First-principles data

Pt6NiIrSi8 (Cm) / revTPSS / computed band gap 0.00 eV
WSSe (Cm) / GGA-PBE / computed band gap 0.83 eV [lab value: WSSe (P3m1): optical gap = 1.89 eV (film, 1 layer, 4 K, reflectance contrast and photoluminescence)]
HfTiO4, (100) film, about 8 Å thick, with Se for the outermost O / HSE / computed band gap 3.95 eV
PbHgSe2 (R3m), two-dimensional structure, 1-layer / r²SCAN+D3(BJ) / computed band gap 0.63 eV
Ti2N2O (Cmc21) / GGA-PBEsol / computed band gap 1.93 eV
2H-WTe2 (P63/mmc), sheet, 2 layers / rev-vdW-DF2 / computed band gap 0.99 eV [lab value: WTe2 (Pmn21): band gap = 0.07 eV (nanostructure, 1 layer, micro-focus laser ARPES at 30-40 K)]
PbSnSSe(11-20) surface (R3m), 8.4 Å thick layer / PBE0@PBE / computed band gap 2.03 eV
InGa2Al3As3P3 (P1) / GGA-PBE / computed band gap 1.16 eV